First-principles data

According to DFT-r2SCAN, a (100)-oriented Rh2InP surface (space group Pmmn) (7.1 Å thick) has a work function of 4.66 eV.
According to DFT-HSE06, a (001) film of Ba3Ag2Sn2 (~8 Å thick, indexed on the ordered crystal's axes) has a work function of 2.67 eV.
According to HSE03, a (10-10)-oriented MgCu3Zn2 surface (space group P63/mmc) (10.8 Å thick) has a work function of 4.13 eV.
At the r²SCAN+SOC level, a (100)-oriented BaAu2AgGa surface (space group I-4m2) (6.7 Å thick) shows a work function of 3.50 eV.
According to r²SCAN+SOC, a (10-11)-oriented RuRh4 surface (space group R-3m) (4.6 Å thick) has a work function of 5.02 eV.
According to DFT-PBEsol, the (100) surface of SrMgPdSi2 (space group I-4m2) (6.3 Å film) has a work function of 3.71 eV.
According to vdW-DF3-opt2, a (001) film of TiPd2 (thickness ~9 Å, Au replacing the outermost Pd atoms) has a work function of 5.33 eV.
According to r²SCAN+D3(BJ), a sheet of MoTe2 (space group P21/m) (1 layer) has a work function of 4.65 eV. Experimentally, MoTe2 (1T' (monoclinic), P21/m) has a work function of 4.5 eV (film, UPS).